According to GW (G₀W₀@r²SCAN), BF₃·HF in No. 2 has a theoretical band gap of 14.19 eV.
At the HSE level, thorium cadmium arsenide (Th₅CdAs₄) in No. 87 shows a theoretical band gap of 0.00 eV.
At the r²SCAN level, cobalt nickel boride (Co₂NiB) in No. 62 shows a theoretical band gap of 0.00 eV.
According to r²SCAN, Ho₂(SO₄)₃ in No. 60 (remark: 4f levels left out) has a theoretical band gap of 6.64 eV.
At the r²SCAN+rVV10 level, PdGaS3 in Pnnm shows a theoretical band gap of 1.06 eV.
According to HSE, strontium magnesium iron oxide (SrMgFe₄O₈) in No. 193 has a theoretical band gap of 4.69 eV.
According to r²SCAN, lanthanum platinum boride (LaPt₂B) in No. 180 has a theoretical band gap of 0.00 eV.
At the r²SCAN+rVV10 level, Ag5TiS4 in P21/c shows a theoretical band gap of 0.00 eV.
At the r²SCAN+rVV10 level, mercury telluride (Hg₂Te) in No. 4 shows a theoretical band gap of 0.00 eV.
According to r²SCAN+rVV10, Sb₂SiSe₇ in No. 4 has a theoretical band gap of 0.45 eV.
At the r²SCAN+U level, zinc cobalt oxide (ZnCo₃O₄) in No. 121 shows a theoretical band gap of 1.25 eV.
At the r²SCAN+rVV10 level, K4Cr4Te7Se in P3m1 shows a theoretical band gap of 0.65 eV.
According to an optimally tuned hybrid, CaF2 in Pnma has a theoretical band gap of 13.01 eV. In the lab, CaF2 (Fm-3m) shows a band gap of 12.2 eV.
At the HSE06+D3 level, C₂O₄N₄S₃ in No. 15 shows a theoretical band gap of 2.81 eV.
At the HSE level, magnesium tin nitride (MgSnN₂) in No. 166 shows a theoretical band gap of 3.09 eV. Measurements on MgSnN2 (alloy, Fm-3m) find a band gap of 2.3 eV.
At the r²SCAN level, lithium nickel boride (LiNiB₆) in No. 64 (spin polarisation off) shows a theoretical band gap of 0.28 eV.
According to r²SCAN, scandium molybdenum nitride (Sc₃MoN₅) in No. 12 has a theoretical band gap of 0.09 eV.
According to HSE, bismuth scandium iridium oxide (BiScIrO₆) in No. 146 has a theoretical band gap of 1.01 eV.
According to HSE, monazite-type CaSeO₄ in No. 14 has a theoretical band gap of 5.85 eV.
At the r²SCAN+rVV10 level, Sn2OS3 in P-1 shows a theoretical band gap of 1.45 eV.
According to r²SCAN+rVV10, lanthanum yttrium nickel sulfide (LaYNiS₅) in No. 12 (spin polarisation off) has a theoretical band gap of 0.00 eV.
According to r²SCAN, indium oxide (In₂O) in No. 72 has a theoretical band gap of 0.00 eV.
At the r²SCAN+rVV10 level, GeSe3 in Cc shows a theoretical band gap of 1.58 eV. When GeSe3 (amorphous) is measured, the optical gap is 2.12 eV (film, evaporated, annealed at 250 C, Tauc plot).
According to HSE, KBiTc2O6 in Pmn21 has a theoretical band gap of 2.35 eV.
According to r²SCAN+U, Co₂Fe₆VO₈(PO₄)₃ in No. 6 has a theoretical band gap of 1.29 eV.
According to HSEsol, barium magnesium phosphide (BaMg₂P₂) in No. 139 has a theoretical band gap of 1.15 eV.
According to GW (G₀W₀@r²SCAN), intermetallic Cs₄Pb₈Sn in No. 107 (start: r²SCAN) has a theoretical band gap of 1.32 eV.
According to r²SCAN, ScZr4Ti3Fe16 in P-43m has a theoretical band gap of 0.00 eV.
At the r²SCAN level, CuIn₂GeO₆ in No. 62 shows a theoretical band gap of 1.42 eV.
At the r²SCAN level, ScGe₃N₅ in No. 194 shows a theoretical band gap of 1.60 eV.
At the r²SCAN level, lanthanum ytterbium nitride (LaYb₂N₃) in No. 11 shows a theoretical band gap of 0.00 eV.
At the HSE level, Ca4NiIr3O14 in R-3m shows a theoretical band gap of 0.00 eV.